With r2SCAN, we obtain for a Zn-for-Au substitution (next to 6 Au and 6 Cu) in Cu2Au7 (space group #162) (substituted fraction x = 1/21) an average DOS within approximately ±0.4 eV of the Fermi level of 0.281 states/eV per atom. With SCAN, we obtain for a neutral Fe vacancy in FeSeS (space group P21/c) (24-atom cell, from the pure elements) (remark: doubtful: it includes the strain energy of another functional's geometry) a formation energy of 2.8 eV. With PBEsol, we obtain for CuAu14Mg (space group #123) an average DOS within approximately ±0.4 eV of the Fermi level of 0.293 states/eV per atom. Calculations on the Zn2CuRh3(010) surface (space group #65) (6.3 Å thick layer) with HISS yield a calculated bandgap energy of 0.0 eV. Calculations on a neutral Ti monovacancy (next to 6 Si, 2 Ti and 4 W) in MoTiW2Si4 (space group #25) (pure-element reservoirs, 32-atom supercell) with BEEF-vdW (remark: doubtful: it includes the strain energy of another functional's geometry) yield a formation energy of 2.1 eV. Calculations on a Mn-for-Hg substitution in hexagonal HgO (substituted fraction x = 1/12) with r2SCAN (remark: doubtful: it includes the strain energy of another functional's geometry) yield a substitutional energy of -2.5 eV. Calculations on the Bi2UO6(11-20) surface (space group #164) (3.9 Å thick layer) with HSE06 yield an E_surf of 0.2 J m-2. Calculations on Ga2PtHf2 (space group #12) with r2SCAN+SOC (remark: doubtful: it includes the strain energy of another functional's geometry) yield a ΔE_f of -0.8 eV/atom. Calculations on a neutral P monovacancy (site 2 of 4) in Ga2In3P4As (space group #8) (supercell of 30 atoms) with HSE06 yield a calculated maximum bandgap in the neighbourhood of the Fermi energy of 1.185 eV and a calculated E_LUMO − E_HOMO of 0.000 eV. With HSE06, we obtain for Mn2SrF6 (space group #162) a unit cell dimension a of 5.567 angstrom, a lattice parameter c of 5.171 angstrom, a density of 3.727 g/cm³, an average distance from each atom to its closest neighbor of 2.160 angstrom and a shortest interatomic distance d_min of 2.123 angstrom. Calculations on a Bi-for-Pt substitution in L12-ordered PtFe3 (substituted fraction x = 1/8) with PBEsol+DMFT yield a largest screened d-shell local moment in the paramagnetic phase of 1.898 μB and a largest instantaneous d-electron local moment of 2.452 μB. With PBEsol, we obtain for Hf2PbBaO6 (space group #44) a harmonic mean of the directional hole effective masses of 1.108 m_e. Calculations on the Pb3MgS2Se2(11-20) surface (space group #160) (8.2 Å thick layer) with HISS+SOC yield a calculated bandgap energy of 2.0 eV. Calculations on the (010) surface of Co3Si (space group Cmcm) (7.3 Å film) with r2SCAN yield an average DOS within approximately ±0.2 eV of the Fermi level of 0.723 states/eV per atom, a near-E_F spin polarization of -52.74 % and a maximum local spin moment of 1.949 μB. Calculations on a neutral Y vacancy in YCoAl5 (space group P4/mmm) (28-atom cell, from the pure elements) with AM05 (remark: doubtful: it includes the strain energy of another functional's geometry) yield a formation energy of 3.2 eV. With HSE06, we obtain for the Al4GaAs2Sb3(010) surface (space group #8) (6.3 Å thick layer) an average distance from each atom to its closest neighbor of 2.531 angstrom, a slab thickness between the outermost nuclei of 4.944 angstrom and a shortest interatomic distance d_min of 2.429 angstrom. Calculations on a neutral Se vacancy in Sr3SeTe2 (space group P-3m1) (24-atom cell) with HISS yield a calculated maximum bandgap in the neighbourhood of the Fermi energy of 1.761 eV and a calculated E_LUMO − E_HOMO of 0.738 eV. With MS1, we obtain for SrLa2SnO6 (space group P21/c) a calculated maximum bandgap in the neighbourhood of the Fermi energy of 2.374 eV and a calculated E_LUMO − E_HOMO of 2.374 eV. With PET-OMat-S (machine-learned potential), we obtain for a neutral Pt monovacancy in PtKRbTe2 (space group #44) (pure-element reservoirs, 40-atom supercell) a formation energy of 1.6 eV. With DD-r2SCANH, we obtain for beta-MoMgO4 a calculated maximum bandgap in the neighbourhood of the Fermi energy of 6.797 eV and a calculated E_LUMO − E_HOMO of 6.797 eV. Experiment gives MoMgO4 (C2/m) an optical gap of 4.97 eV (the energy at which the edge's Urbach tails converge, from 100 to 500 K, by optical absorption, on a single crystal). Calculations on an isolated sheet of Sb2S3 (space group #11) (number of layers: 1) with r2SCAN+D3(BJ) yield a harmonic mean of the directional hole effective masses of 0.166 m_e. With r2SCAN+D3(BJ), we obtain for an isolated sheet of Sb3AsSe6 (space group #11) (number of layers: 1) an IP of 5.2 eV. With r2SCAN+SOC, we obtain for a Ta-for-Nb substitution in Pd9Nb2Y (space group #123) (substituted fraction x = 1/8) (remark: doubtful: it includes the strain energy of another functional's geometry) a substitutional energy of -0.2 eV. With PBEsol+D3, we obtain for the CdSiPAs(010) surface (space group #9) (4.1 Å thick layer) (remark: doubtful: it includes the strain energy of another functional's geometry) an E_surf of 0.8 J m-2. Calculations on neutral antisite Sb on the Pt sublattice (site 2 of 5) in Pt5SrSb (space group #2) (supercell of 42 atoms) with LDA yield an average DOS within approximately ±0.4 eV of the Fermi level of 0.611 states/eV per atom. Calculations on the NiRhY3(010) surface (space group #11) (7.9 Å thick layer) with r2SCAN yield an average DOS within approximately ±0.2 eV of the Fermi level of 0.823 states/eV per atom. Calculations on the KFrCl2(11-20) surface (space group #166) (4.7 Å thick layer) with PBEsol+SOC yield an E_surf of 0.2 J m-2. With HSE06, we obtain for an Ir-for-Co substitution in CoSc (space group #221) (substituted fraction x = 1/16) (remark: doubtful: the moment doesn't fit the electron count, so bands are partly filled on this k-mesh) a calculated E_LUMO − E_HOMO of 0.000 eV, a total spin magnetic moment of the cell of 4.5 μB and a maximum local spin moment of 1.484 μB. Calculations on Mn substituting for W (6-fold site) in HfW2 (space group P63/mmc) (1 in 24) with r2SCAN yield a substitutional energy of 0.4 eV. With HSEsol, we obtain for PdNi4Ir4 (space group #139) a calculated bandgap energy of 0.0 eV. With HSE06, we obtain for a Ta-for-Y substitution in Pd6Y2P3 (space group #157) (substituted fraction x = 1/6) an average DOS within approximately ±0.4 eV of the Fermi level of 0.358 states/eV per atom. With PBEsol, we obtain for the Al4Cu2Co(11-20) surface (space group #166) (5.5 Å thick layer) an average DOS within approximately ±0.2 eV of the Fermi level of 0.520 states/eV per atom and a maximum local spin moment of 1.070 μB.